First-principles data

optB88-vdW run on Ta2AsP in Imm2, (010) surface, 10.1 Å film finished: calculated band gap = 0.00 eV
PBEsol+U run on tungsten titanium oxide (WTiO₄) in I-4m2, #119, (100) face, 7.9 Å thick (remark: doubtful: it includes the strain energy of another functional's geometry) finished: surface energy = 1.07 J/m²
GGA-PBE run on β-diantimony tetroxide, selenium at the antimony position (Se_{Sb}) (4-fold site), site fraction 1/12 (remark: doubtful: it includes the strain energy of another functional's geometry) finished: substitution energy = 3.12 eV
GGA-PBE run on (10-10)-oriented cobalt aluminide surface in P6₃/mmc, #194, 7.0 Å thick finished: calculated band gap = 0.00 eV [lab value: bulk CoAl (Pm-3m): band gap = 0 eV (metallic, no gap)]
RPBE run on Ta-Nb-Mo compound Ta₂NbMo₄ in Fmm2, #42, tungsten at the molybdenum position (W_{Mo}) (site 3 of 4), 12.5% W doping finished: density of states within about 0.4 eV of the Fermi level = 0.676 states/eV per atom
GGA-PBE run on strontium hafnium oxide (SrHf₃O₆) in R3m, #160 finished: lattice constant a = 12.31 Å, lattice constant c = 3.083 Å, density = 8.854 g/cm³, mean distance to the nearest neighbour = 2.117 Å, mean distance from Sr to its 6 nearest neighbours = 2.618 Å
GGA-PBEsol run on Ga₂SeS, free-standing 2D crystal (remark: doubtful) finished: ionization potential = 5.92 eV
GGA-PBEsol run on (11-20)-oriented V₂ZrCN₂ surface in P3m1, #156, 4.5 Å thick finished: density of states within about 0.2 eV of the Fermi level = 0.664 states/eV per atom
HSE06@PBE run on SnGeSe₂ in Pmc2₁, #26, free-standing 2D crystal, thickness of 3 layers (remark: doubtful) finished: ionization potential = 5.17 eV
MACE-MPA-0 (machine-learned potential) run on KEuAu2Al2 in Cm finished: shear modulus (Hill average) = 16.18 GPa, Young's modulus (Hill average) = 42.18 GPa
HSE run on γ-indium monoselenide, free-standing 2D crystal, 1 layer thick finished: ionization potential = 6.51 eV
GGA-PBE run on Sn₂Si₄C₅Ge in Cm, #8 finished: density of states within about 0.4 eV of the Fermi level = 0.061 states/eV per atom
GGA-PBE run on HfTiSi4 in Amm2, neutral Ti-on-Si antisite (site 4 of 4), 30-atom cell, from the pure elements (remark: doubtful: it includes the strain energy of another functional's geometry) finished: formation energy = 1.29 eV
GGA-PBE run on Pb4Ti2Sb2O13 in Imm2, neutral Sb vacancy, 42-atom cell (remark: doubtful) finished: net spin moment of the cell = 0.962 μB
GGA-PBE run on (111)-oriented Cu3Au-type Pt₃Mn surface, 4.4 Å thick (remark: doubtful: it includes the strain energy of another functional's geometry) finished: surface energy = 1.53 J/m²
SevenNet-l3i5+D3(BJ) (machine-learned potential) run on PtSn₂S₄Se₂ in C2/m, #12 finished: lowest optical phonon at the zone centre (negative if imaginary) = 49.18 cm⁻¹
BLYP run on (100)-oriented distrontium cuprate surface in Immm, #71, 5.3 Å thick finished: work function = 2.07 eV
PBEsol0 run on zinc-blende ScN in F-43m finished: calculated band gap = 4.30 eV [lab value: ScN (Fm-3m): band gap = 0.9 eV]
GGA-PBE run on GeSi5N8 in R-3m, Sb substituting for Si (6-fold site), 1 in 10 finished: lattice constant a = 5.676 Å, lattice constant c = 13.88 Å, mean distance from the doped site to its 6 nearest neighbours = 2.076 Å, change in volume per atom = 5.420 %
HSE run on Y2ScAlO6 in R3, neutral Y vacancy (site 2 of 2), 40-atom cell finished: calculated widest gap near the Fermi level = 4.780 eV, calculated gap between filled and empty levels = 1.072 eV, net spin moment of the cell = 3 μB, largest spin moment on one atom = 0.674 μB
GGA-PBE run on Ta-Ru-Co-Al compound TaRuCoAl in P4mm, #99, (110) face, 8.8 Å thick finished: mean distance to the nearest neighbour = 2.540 Å, distance between the film's outermost nuclei = 6.809 Å, shortest distance between two atoms = 2.443 Å
MACE-MPA-0 (machine-learned potential) run on lutetium tantalate in P2/c, #13 finished: volume = 12.6 Å³ per atom [lab value: volume = 11.92 Å³/atom (diffraction)]
PBE+D3(BJ) run on BiSbTe3 in P2/m, sheet, 2 layers (remark: doubtful) finished: cleavage energy = 0.36 J/m²
LAK run on BST50 in P4/mmm, #123 (remark: doubtful: it includes the strain energy of another functional's geometry) finished: formation energy = -3.43 eV per atom